Computed values

When InAg2Au in P3m1 is calculated with PBE, the DOS within ~0.2 eV of E_F is 0.236 states/eV per atom, the mean carrier speed at the Fermi energy is 11.06 10⁵ m/s, the Drude plasma energy ħω_p averaged over directions is 6.908 eV, the intraband plasma frequency ω_p (E ∥ ab) is 6.761 eV, the intraband plasma frequency ω_p (E ∥ c) is 7.194 eV and the direction-averaged ρλ is 12.31 10⁻¹⁶ Ω m².

We ran LDA on VMoSe4 in P-6m2 (-2.25% biaxial strain in the (0001) plane, other dimensions held) and found that its calculated electronic band gap is 0.0 eV.

When a sheet of Al4TeSe2S (+1% uniaxial strain in its plane, at right angles to a shortest lattice vector) is calculated with PBE0@PBE (remark: doubtful), the ionisation energy is 6.1 eV.

When Fe7Co in Cmmm is calculated with optB88-vdW, the DOS within ~0.2 eV of E_F is 0.910 states/eV per atom, the spin polarisation near the Fermi level is 19.25 % and the largest local spin magnetic moment μ_spin is 2.474 Bohr magnetons.

We ran PBEsol on ordered Al1.5Ga0.5O3 in R3 (-1% biaxial strain in the (0001) plane) and found that its out-of-plane strain normal to (0001) is 0.575 %.

When VTaN2 in Amm2 is calculated with PBEsol, the enthalpy of formation is -1.3 eV atom⁻¹.

When AlAgCo in I4mm is calculated with PBEsol, the direction-averaged ρλ is 11.73 10⁻¹⁶ Ω m², the in-plane ρ_0 × λ (⊥ c) is 11.51 10⁻¹⁶ Ω m², the ρ_0 × λ (∥ c) is 12.22 10⁻¹⁶ Ω m², the ν (Hill average) is 0.311, the v_L (polycrystal) is 5.407 km/s and the transverse wave speed c_T in a polycrystalline solid is 2.834 km/s.

We ran PBEsol on ordered GaSb0.75P0.25 in P-43m (-0.5% biaxial strain in the (001) plane) and found that its atomic volume is 26 Å³ per atom.

When PbCdLi2 in Fm-3m is calculated with WC, the DOS within ~0.2 eV of E_F is 0.341 states/eV per atom and the mean carrier speed at the Fermi energy is 10.45 10⁵ m/s.

We ran CHGNet 0.3.0 (machine-learned potential) on SrCaC2O6 in Pmc21 (+2.25% biaxial strain in the (001) plane, other dimensions held) and found that its total energy per atom referenced to zero strain is 5.231 meV/atom and its average in-plane stress (tensile positive) is 2.835 GPa.

We ran LDA on ordered Sn0.5Ge0.25Si0.25 in P-4m2 (at 1.5 GPa) and found that its atomic volume is 26 Å³ per atom.

When ordered Hf0.75Zr0.25Se2 in C2/m is calculated with PET-OMat-S+D3(BJ) (machine-learned potential), the atomic volume is 24 Å³ per atom.

We ran PBEsol on ZrZn3 in Pm-3m and found that its atomic volume is 16 Å³ per atom.

We ran PBE on ordered W0.5Mo0.5 in Cmmm (-2.4% biaxial strain in the (001) plane) and found that its longest Mo–X distance (X = first-shell neighbor) is 2.763 angstrom and its out-of-plane strain normal to (001) is 2.230 %.

We ran PBE on HfMgN2 in I-42d and found that its static k value is 10.

We ran PBE on Na2TiMoO6 in Pmm2 and found that its atomic volume is 12 Å³ per atom.

We ran vdW-DF-C09 on Cs2SiCl2F4 in I4/mmm (+1% biaxial strain in the (110) plane, other dimensions held) and found that its direction-averaged hole mass m_h (harmonic mean) is 1.880 m₀, its total energy per atom referenced to zero strain is 0.593 meV/atom and its average in-plane stress (tensile positive) is 0.434 GPa.

When Zn2SbBr in R-3m is calculated with PBE, the atomic volume is 24 Å³ per atom.

We ran PBE on WSiC2 in P63mc and found that its crystal density is 8.308 g/cm³, its average nearest-neighbor distance is 1.940 angstrom, its lattice parameter a is 3.109 angstrom, its lattice parameter c is 11.27 angstrom and its average nearest-neighbor distance at the 4-coordinate W site is 2.064 angstrom.

When GaCr3B4 in Pmmm is calculated with PBE+rVV10L, the calculated electronic band gap is 0.0 eV.

When GaAuBr4 in Cmmm is calculated with PBE+D3(BJ), the calculated electronic band gap is 0.0 eV.

When Nb3P in I-42m is calculated with PET-OMat-S (machine-learned potential), the lowest optical phonon frequency at Γ (imaginary shown as negative) is -57.34 cm⁻¹.

When Ge2SSe in Pm (+3% biaxial strain in the (001) plane, other dimensions held) is calculated with LDA, the total energy per atom referenced to zero strain is 12.88 meV/atom and the average in-plane stress (tensile positive) is 3.093 GPa.

When an atomically thin sheet of Sb2Se2Te (+4.5% biaxial strain in its plane) is calculated with SCAN, the calculated electronic band gap is 0.4 eV.

When cubic BAs in F-43m is calculated with HSE06@PBE, the calculated minimum vertical band gap is 4.062 eV. When it is measured, the smallest direct gap is 4.12 eV (298 K, ellipsometry).

We ran EAM (force field) on AgAu4Pd in P-6m2 (at 3 GPa) and found that its atomic volume is 17 Å³ per atom.

We ran LAK on Al2YLaO6 in R32 (remark: doubtful) and found that its direction-averaged hole mass m_h (harmonic mean) is 1.058 m₀.

When GaInO3 in R-3 (+2% biaxial strain in the (0001) plane) is calculated with PBE, the total energy per atom referenced to zero strain is 9.897 meV/atom and the average in-plane stress (tensile positive) is 6.688 GPa.

When fluorite-type CoSi2 (+0.8% biaxial strain in the (001) plane) is calculated with PET-MAD-S 1.6 (machine-learned potential), the lowest optical phonon frequency at Γ (imaginary shown as negative) is 294.1 cm⁻¹.

When PtVS2Se2 in P3m1 is calculated with PBE+D3(BJ), the enthalpy of formation is -0.6 eV atom⁻¹.

When ordered Ga0.5Al0.5As0.5Sb0.5 in P3m1 is calculated with PBEsol, the atomic volume is 26 Å³ per atom.

When GaInZn3O6 in R3m is calculated with PBEsol, the electron band mass is 0.18 m₀. Experimentally, GaInZn3O6 (R-3m) has an electron mass of 0.2 m_e (Seebeck coefficient against carrier density).